Calculated properties

## AlGa6P3As4 (R3m)
PBEsol results
ΔEf: -0.36 eV per atom

## ZrVSe4, two-dimensional structure
PBEsol results
DOS near EF (about ±0.2 eV): 0.539 states/eV per atom
spin polarization ratio near the Fermi energy: 81.01 %
maximum site-projected spin moment: 1.126 μ_B

## Ag5FCl4 (I4/mmm)
PBEsol results
cell parameter a: 8.867 Å
c-axis lattice parameter: 5.200 Å
volumetric mass density: 5.688 g/cm^3
mean nearest-neighbour (NN) spacing: 2.511 Å
shortest F–X distance (X in the first shell): 2.420 Å
maximum distance from F to its first-shell neighbors: 2.600 Å

## spinel tricobalt tetroxide, (001) in-plane biaxial strain of -4.5%, no out-of-plane cell relaxation
PBE results
net spin moment: 0.00 μ_B/atom

## Mo2WNb (P2/m), (001) plane strained biaxially by -2%
PBE results
maximum distance from Nb to its first-shell neighbors: 2.838 Å
ε⊥ (normal to the (001) plane): 2.124 %

## silver indium telluride (I-42d)
PBEsol results
Voigt–Reuss–Hill shear modulus: 14.48 GPa
Young's modulus (Voigt–Reuss–Hill average): 39.19 GPa
elastic stiffness c11: 56.16 GPa
elastic stiffness c12: 38.63 GPa
elastic stiffness c13: 38.62 GPa
elastic stiffness c33: 56.04 GPa

## Sn2ZrBa3O9 (P4/mmm)
rigid-ion Morse (force field) results
remark: without LO-TO splitting
maximum zone-center phonon frequency (no LO-TO splitting): 863 cm⁻¹

## Zn3SSeTe (P3m1)
LDA results
calculated lowest direct bandgap: 0.379 eV

## W2GaCuO8 (P2)
PBE results
average electron effective mass: 1.64 mₑ

## ZrMoN2 (P-6m2)
PBE results
ΔEf: -0.89 eV per atom

## ZrCs2F4Cl2 (P4/mmm)
PBE results
remark: doubtful
c-axis lattice parameter: 12.60 Å

## ZnBa2TeO6 (Fm-3m), (001) plane strained biaxially by +2%
BLYP results
calculated lowest direct bandgap: 0.656 eV

## Ge2SiN4 (Cc), +3% biaxial strain in the (100) plane
revPBE results
calculated lowest direct bandgap: 2.317 eV

## Ti8O13 (R-3)
vdW-DF2 results
ΔEf: -3.33 eV per atom

## ReSnSe4 (P3m1)
rev-vdW-DF2 results
net spin moment: 0.15 μ_B/atom

## CdPbS2 (Pmn2_1)
PET-MAD-S 1.6 (machine-learned potential) results
remark: doubtful: it relaxed to a cell whose proportions differ from the given one's by over 8%
V/N: 25.1 A^3/atom

## LuLaN2 (P4/mmm)
MACE-MPA-0 (machine-learned potential) results
remark: without LO-TO splitting
maximum zone-center phonon frequency (no LO-TO splitting): 362 cm⁻¹

## cesium lead triiodide (Amm2)
PBE0@PBE results
remark: doubtful: the k-mesh, or the interpolation on it, may be too coarse
calculated lowest direct bandgap: 2.594 eV

## AlGaB2N4 (P-6m2)
rev-vdW-DF2 results
orientationally averaged effective hole mass (harmonic average): 0.541 mₑ

## Pb5SnS3Se3 (Cm)
PBEsol results
V/N: 26.6 A^3/atom

## palladium silicide (I4/mmm)
MACE-MPA-0 (machine-learned potential) results
remark: doubtful
V/N: 15.7 A^3/atom
experiment: Pd2Si (P-62m): volume 13.94 Å³/atom (diffraction)

## Li2GeO3 (Cmc21)
PBE results
remark: without LO-TO splitting
maximum zone-center phonon frequency (no LO-TO splitting): 765 cm⁻¹

## In3P2Sb (Imm2)
PET-OMat-S (machine-learned potential) results
ΔEf: -0.16 eV per atom

## tin monoselenide, two-dimensional structure, in-plane εxx = εyy = +2.25%
LDA results
ΔE vs. the undeformed cell: 8.927 meV per atom
average in-plane stress σ2D (+ tensile, − compressive): 1.323 N/m